{"formula": "InAlO₃", "sg": "C2/m", "xc": "PBEsol", "calculated density [g/cm^3]": 5.779, "average distance from each atom to its closest neighbor [angstrom]": 1.927, "lattice constant a [angstrom]": 11.20, "b [angstrom]": 3.055, "cell parameter along the c axis [angstrom]": 6.572, "β angle of the conventional unit cell [degrees]": 104.2}
{"formula": "NdNi9Si2", "sg": "I41/amd", "xc": "PBE", "lattice constant a [angstrom]": 9.807, "cell parameter along the c axis [angstrom]": 6.199}
{"formula": "GaPb", "sg": "R-3m", "case": "on the lattice of AlPb", "xc": "PBE", "electronic DOS in a window of about ±0.2 eV centered on the Fermi energy [states/eV per atom]": 0.447, "avg. Fermi velocity vF [10⁵ m/s]": 12.29}
{"formula": "AgNbO₃", "sg": "Pm3̄m", "xc": "vdW-DF-C09", "volume [Å³/atom]": 12.5, "experiment": "AgNbO3 (Pbcm): volume 12.15 Å³/atom (292 K, diffraction)"}
{"formula": "VPt₂Se₄Te₂", "sg": "P3̄m1", "case": "P = 6 GPa", "xc": "MS2", "electronic DOS in a window of about ±0.2 eV centered on the Fermi energy [states/eV per atom]": 0.308, "electron spin polarization in an energy window around EF [%]": 44.74, "largest on-site spin moment [μ_B]": 1.748}
{"formula": "InNaS", "sg": "P4/mmm", "xc": "LDA", "compression modulus [GPa]": 29}
{"formula": "SnSi₃", "sg": "P3m1", "case": "fixed GeSi₃ cell", "xc": "PET-OMat-S (machine-learned potential)", "compression modulus [GPa]": 110}
{"formula": "Zn₂SnSiO₆", "sg": "R3", "xc": "PBE+U", "calculated band gap [eV]": 2.48}
{"formula": "In₅GaN₆", "sg": "Cm", "case": "under uniaxial strain of +1.6% in the [001] direction", "xc": "MACE-MPA-0 (machine-learned potential)", "volume [Å³/atom]": 15.4}
{"formula": "WS₂", "case": "nanosheet", "xc": "PBEsol", "heat of formation [eV per atom]": -0.71}
{"formula": "TaNbCN", "sg": "P4/mmm", "case": "(001) in-plane biaxial strain of +2.4%", "xc": "r2SCAN", "strain perpendicular to the (001) plane [%]": -0.824}
{"formula": "SnGeO₄", "sg": "Cmmm", "case": "fixed TiGeO₄ cell", "xc": "PBEsol", "average distance from each atom to its closest neighbor [angstrom]": 1.878, "mean Sn-site bond distance (CN = 6) [angstrom]": 1.997}
{"formula": "Co₂Ni₃Si₁₀", "sg": "Immm", "case": "ε = +2.4% along [010], all other strain components zero", "xc": "optB88-vdW", "calculated band gap [eV]": 0.00}
{"formula": "Hg₅S₄Se", "sg": "Cm", "xc": "MACE-MPA-0 (machine-learned potential)", "heat of formation [eV per atom]": -0.15}
{"formula": "Sr₂TiSnO₆", "sg": "P4/mmm", "xc": "B3LYP", "calculated Eg (direct) [eV]": 4.922}
{"formula": "MoCr3O8", "sg": "Pm", "xc": "PBE", "calculated density [g/cm^3]": 4.701, "average distance from each atom to its closest neighbor [angstrom]": 1.905, "lattice constant a [angstrom]": 4.854, "b [angstrom]": 2.921, "cell parameter along the c axis [angstrom]": 9.467, "β angle of the conventional unit cell [degrees]": 90.97}
{"formula": "YGa₂AlN₄", "sg": "Pm", "xc": "PBE0@PBE", "calculated Eg (direct) [eV]": 4.077}
{"formula": "Al₄As₃Sb", "sg": "Pmm2", "case": "(100) in-plane biaxial strain of -2.4%", "xc": "PBE", "lowest ω_opt(Γ) (< 0 if imaginary) [1/cm]": 65.22}
{"formula": "PtPdSe₄", "sg": "P2/m", "xc": "LDA", "remark": "doubtful: it includes the strain energy of another functional's geometry", "heat of formation [eV per atom]": -0.36}
{"formula": "ScSr2NbO6", "sg": "P4/mmm", "xc": "r2SCAN", "volume [Å³/atom]": 13.3}
{"formula": "In", "sg": "Fm3̄m", "xc": "rev-vdW-DF2", "volume [Å³/atom]": 26.9, "experiment": "In (I4/mmm): volume 26.14 Å³/atom (diffraction)"}
{"formula": "InGaSb₂", "sg": "P3m1", "xc": "revPBE", "volume [Å³/atom]": 34.6}
{"formula": "Sr₃NbZr₂O₉", "sg": "P4/mmm", "xc": "PBE", "calculated density [g/cm^3]": 5.329, "average distance from each atom to its closest neighbor [angstrom]": 2.228, "lattice constant a [angstrom]": 4.135, "cell parameter along the c axis [angstrom]": 12.43, "mean Zr-site bond distance (CN = 6) [angstrom]": 2.079}
{"formula": "InGa₂As₃", "sg": "Imm2", "xc": "MACE-MPA-0 (machine-learned potential)", "volume [Å³/atom]": 25.7}
{"formula": "SnGeSi₂O₈", "sg": "Pm", "xc": "PBEsol", "CBM effective mass [m0]": 0.33}
{"formula": "InGaO3", "sg": "R3c", "xc": "r²SCANh", "calculated Eg (direct) [eV]": 3.317, "experiment": "InGaO3 (β-Ga2O3 type, C2/m): band gap 3.3 eV (approximate)"}
{"formula": "spinel CdY2S4", "sg": "Fd-3m", "xc": "PBEsol", "remark": "without LO-TO splitting", "highest optical phonon frequency at Γ [1/cm]": 333}
{"formula": "AgIn₂Sn₂", "sg": "Fmm2", "case": "P = 1 GPa", "xc": "PBEsol", "volume [Å³/atom]": 23.6}
{"formula": "cubic SrSnO₃", "xc": "MACE-MPA-0 (machine-learned potential)", "volume [Å³/atom]": 13.9, "experiment": "SrSnO3 (Pnma): volume 13.13 Å³/atom (diffraction)"}
{"formula": "CoPd₃Si₄", "sg": "Pm", "case": "(001) plane strained biaxially by +2.4%, remaining dimensions unchanged", "xc": "PET-MAD-S 1.6 (machine-learned potential)", "strain energy per atom [meV/atom]": 16.69, "direction-averaged in-plane stress σip (positive for tension) [GPa]": 7.570}
{"formula": "Cu", "sg": "Fm-3m", "xc": "PBE+D3", "isotropic aggregate VS [km s⁻¹]": 2.633, "Debye characteristic temperature from elastic data [K]": 389.9, "experiment": "transverse speed of sound 2320 m/s (A1 (fcc)), Debye temperature 315 K (3-layer polytype, calorimetric, fitted where Cm = half of 3R)"}
{"formula": "CsNi₄F₁₃", "sg": "I4̄", "xc": "PBE+U", "calculated band gap on the k-point mesh, which may exceed the true gap (0 if below 0.1 eV) [eV]": 1.96}